First-principles data

a learned potential, on a structure that the potential relaxed and DFT didn't gives YNbO4 (Pnna) an equilibrium volume V0 from ML force field relaxation only (no DFT relaxation) of 12.04 A^3/atom, an energy of formation ΔEf from a machine-learned interatomic potential at the geometry optimized with that potential rather than DFT of -3.492 eV atom⁻¹ and a ML-potential decomposition energy (negative if stable, structure relaxed by the potential and not by DFT) of -109 meV per atom. In the lab, YNbO4 (C2/c) shows a volume of 12.22 Å³/atom (diffraction).

r2SCAN predicts that BaInGaH (P3m1) has a computed VBM–CBM gap of 0.0 eV.

r2SCAN gives lithium aluminum telluride (LiAlTe2) (I-42d) a calculated density of 3.98 g cm⁻³, an E_hull (compound itself excluded from the hull) of -57 meV per atom and an E_coh of 3.28 eV atom⁻¹.

r2SCAN+rVV10 gives RbBaBr3 (R3c) a min ω_opt(Γ) of 37 cm⁻¹, a highest Γ-point phonon frequency including LO–TO splitting of 162 cm⁻¹ and an average frequency ω_avg of the polar lattice vibrations of 79 cm⁻¹.

the Bethe-Salpeter equation (on r2SCAN's bands) gives elpasolite Rb2NaInF6 a lowest singlet exciton binding energy from the Bethe–Salpeter equation of 2.104 eV, an energy offset ΔE of the lowest optically bright exciton from the lowest singlet state of 398 meV, a total oscillator strength density of the lowest-lying bright exciton of 5.93 per nm³, a f_osc (first bright exciton, optimal polarization) of 5.9 per nm³ and an exciton singlet–triplet splitting of 565.6 meV.

HSE06 gives Sc2Hf2O7 (Amm2) a computed VBM–CBM gap of 5.0 eV.

r2SCAN with independent particles and HSE06's gap, where absorption reaches 1 per μm predicts that MgInP3O9 (P-6c2) (gap: HSE06, wavelength: 589, thickness: 500) (remark: by direct transitions alone, 0.10 eV above the indirect gap) has a photon energy at α = 1 × 10⁴ cm⁻¹ of 4.35 eV.

r2SCAN, from the optical spectrum gives Y5PdTe4 (Cmcm) a ħω_p (Drude) of 2.99 eV.

r2SCAN+rVV10 gives rubidium tribromide (RbBr3) (Cmcm) (remark: without LO-TO splitting) a highest Γ-point phonon frequency of 228 cm⁻¹.

r2SCAN+rVV10 gives Hg2GeSe (P-3m1) an E_form of -0.1 eV atom⁻¹.

r2SCAN+rVV10 predicts that In2HfF6 (P-3m1) has an E_form of -3.1 eV atom⁻¹.

r2SCAN+rVV10 gives Ca(OH)Cl (P63mc) a calculated density of 2.46 g cm⁻³, an E_hull (compound itself excluded from the hull) of -65 meV per atom and an E_coh of 4.58 eV atom⁻¹.

rev-vdW-DF2 predicts that Ca2SnGe3Te6 (Pm) has a total magnetic moment per atom of 0.0 μB per atom.

r2SCAN predicts that Ag3BeTeI3 (R3m) has a computed VBM–CBM gap of 1.9 eV.

r2SCAN predicts that ScTc (Pm-3m) has a calculated density of 7.02 g cm⁻³, an E_hull (compound itself excluded from the hull) of 244 meV per atom and an electronic density of states at the Fermi level N(EF) of 1.30 per eV per atom.

HSE06 gives ThCdSbN (P4/nmm) a computed smallest direct band-gap energy Eg,dir of 1.25 eV and a calculated density of 8.84 g cm⁻³.

rev-vdW-DF2 gives Bi2TeF4 (R3m) a total magnetic moment per atom of 0.0 μB per atom.

r2SCAN+rVV10 gives Al(SO4)(OH) (C2/c) an E_form of -2.1 eV atom⁻¹.

r2SCAN predicts that lithium barium fluoride (LiBaF3) (Pm-3m) has a total magnetic moment per atom of 0.0 μB per atom.

HSE06 gives Hg3SnF6 (R-3) a computed smallest direct band-gap energy Eg,dir of 3.31 eV.

r2SCAN with independent particles and HSE06's gap, at 1550 nm predicts that Li4Cd3ZnP4 (I-42m) (gap: HSE06, wavelength: 1550, thickness: 500) has a sub-direct-gap refractive index n(1550 nm) of 3.01 and a birefringence at 1550 nm (if below the direct band gap) of 0.006.

HSE06 predicts that PbSiO4 (I4_1/amd) has a computed VBM–CBM gap of 1.9 eV.

r2SCAN+rVV10 gives RbAuBr3 (C2/m) a calculated density of 5.33 g cm⁻³, an E_hull (compound itself excluded from the hull) of -6 meV per atom and an E_coh of 2.78 eV atom⁻¹.

r2SCAN+rVV10 gives K2MgBr4 (I4/mmm) a lowest optical phonon frequency of 41 cm⁻¹, a highest Γ-point phonon frequency including LO–TO splitting of 288 cm⁻¹ and a total width of the hyperbolic bands of 127 cm⁻¹.

r2SCAN predicts that Ho3ScO6 (R-3) has a calculated density of 7.63 g cm⁻³ and an E_hull (compound itself excluded from the hull) of -7 meV per atom.

r2SCAN+rVV10 predicts that CsSbTe (P2_1/m) has a calculated density of 4.68 g cm⁻³, an E_hull (compound itself excluded from the hull) of 77 meV per atom and an E_coh of 2.71 eV atom⁻¹.

r2SCAN+rVV10 predicts that CuCNO (Cmcm) has an E_form of 0.3 eV atom⁻¹.

r2SCAN gives ThRhSi (I4_1md) a volume of 21 A^3/atom.

r2SCAN predicts that BiMoSbO6 (Pca2_1) has a total magnetic moment per atom of 0.0 μB per atom.

r2SCAN predicts that reidite-type hafnium silicate has a calculated density of 7.71 g cm⁻³, an E_hull (compound itself excluded from the hull) of 71 meV per atom and an E_coh of 7.11 eV atom⁻¹. Experiment gives it a density of 7.76 g/cm³ (scheelite type).

r2SCAN predicts that HgZn3 (Cmcm) has a computed VBM–CBM gap of 0.0 eV.

time-dependent r2SCAN predicts that TcPt2 (I4/mmm) has a main peak position of the TDDFT energy-loss function of 32.7 eV.